* Ar [Im-3m], at 2 GPa: DD-RSH-CAM calculated direct band gap 14.54 eV; vs lab value: Ar (fcc, Fm-3m) at ambient pressure: band gap 14.2 eV
* LiAlSe2 [I-42d]: DD-RSH-CAM calculated direct band gap 4.572 eV; vs lab value: LiAlSe2 (Pna21): band gap 3.6 eV (powder, optical band gap)
* BaO9Si4 [C2]: r²SCAN+rVV10 calculated direct band gap 5.050 eV
* As4HgMg4Zn [P3m1], -3% uniaxial strain along [0001]: HSEsol calculated direct band gap 0.765 eV, median energy of optical excitations 3.709 eV
* Cd2O4Ti [P4322], on the lattice of Zn2TiO4: PBEsol calculated direct band gap 1.974 eV
* Al2S3 [Imm2]: HSE06 calculated direct band gap 3.091 eV, direction-averaged hole mass m_h (harmonic mean) 1.068 m0; vs lab value: Al2S3 (P61): band gap 4.1 eV
* MgS2Zn [P-4m2], -0.75% biaxial strain in the (001) plane: evGW0@PBEsol calculated direct band gap 4.274 eV
* C15H10O2 [P-1], at 1.5 GPa: rVV10 calculated direct band gap 1.569 eV
* Hg7STe6 [I-4m2]: Hartree-Fock calculated direct band gap 5.170 eV
* tetragonal NbO4Y [I41/a], +2% biaxial strain in the (001) plane: LC-ωPBE calculated direct band gap 11.16 eV, median energy of optical excitations 15.76 eV; vs lab value: unstrained NbO4Y (monoclinic fergusonite, C2/c): band gap 4.56 eV (powder, 300 K, diffuse reflectance)
* epsilon-Bi2O3 [Pccn], +2% uniaxial strain along [100], other dimensions held: HSE06 calculated direct band gap 3.241 eV, median energy of optical excitations 7.052 eV; vs lab value: unstrained Bi2O3 (β, tetragonal, P-421c): band gap 2.58 eV
* zinc-blende SiSn, -0.75% biaxial strain in the (111) plane: HSE06 calculated direct band gap 1.509 eV, direction-averaged hole mass m_h (harmonic mean) 0.138 m0, elastic strain energy 1.539 meV/atom, ⟨σ_∥⟩ (tension positive) -1.189 GPa
* Pb5S2Se2Te [Immm]: HSE06 calculated direct band gap 0.669 eV
* KHCO3 [P-1]: PBEsol calculated direct band gap 5.284 eV
* Ga2O3 [Pbca]: DD-RSH-CAM calculated direct band gap 5.912 eV; vs lab value: Ga2O3 (β, monoclinic, C2/m): smallest direct gap 4.76 eV
* Rb2S4Sn2Sr [C2/m], -1% biaxial strain in the (001) plane: HSE06 calculated direct band gap 1.448 eV, elastic strain energy 1.203 meV/atom, ⟨σ_∥⟩ (tension positive) -0.520 GPa
* As2Cd [I4122], +2% biaxial strain in the (110) plane, other dimensions held: WC calculated direct band gap 0.792 eV
* BrCsF6 [R-3m], -1.5% uniaxial strain along [0001]: PBEsol+D3(BJ) calculated direct band gap 4.154 eV
* S2Sc2Se [Immm], +3% shear strain between [001] and [100]: DD-RSH-CAM calculated direct band gap 2.836 eV
* FeO4Sb [I41md], spins alternating (001) planes: SCAN calculated direct band gap 1.413 eV
* Te2SeSO8 [Cm]: r²SCAN calculated direct band gap 3.514 eV
* Ba2O9SnSrZr2 [P-3m1]: HSE06 calculated direct band gap 5.750 eV, direction-averaged hole mass m_h (harmonic mean) 1.172 m0
* F4Xe [I4/m], at 8 GPa: GW (G0W0 from PBEsol) calculated direct band gap 6.379 eV
* AuClS2 [C2221], +1% uniaxial strain along [100], other dimensions held: HSE06+D3 calculated direct band gap 1.901 eV, median energy of optical excitations 3.222 eV, elastic strain energy 0.747 meV/atom, uniaxial stress (+ tensile, − compressive) 1.072 GPa
* C14H6Mn2O6 [P-1], at 3 GPa: HSE06+D3 calculated direct band gap 3.958 eV
* Bi2O4Sr [C2/m]: rMS-RPBEl calculated direct band gap 3.096 eV
* BaCu2Se2 [Pnma], +3% biaxial strain in the (001) plane, other dimensions held: HSE06 calculated direct band gap 1.628 eV, median energy of optical excitations 5.345 eV; vs lab value: BaCu2Se2 (Pnma): optical gap 1.8 eV (roughly, at room temperature, by optical transmission and diffuse reflectance, on a polycrystal)
* B-O5Ta2: evGW@r²SCAN calculated direct band gap 5.563 eV; vs lab value: O5Ta2 (Amm2): band gap 4.0 eV (powder, diffuse reflectance)
* HgZn4SeTe4 [Cm], at 4.5 GPa: GLLB-SC calculated direct band gap 1.263 eV
* GaInSSe [P3m1]: HSE06+D3(BJ) calculated direct band gap 1.193 eV
* WMoAs2Br2 [P3m1]: evGW0@PBEsol calculated direct band gap 1.298 eV
* S5TeW2Zr [Cm]: HSE06+D3 calculated direct band gap 0.854 eV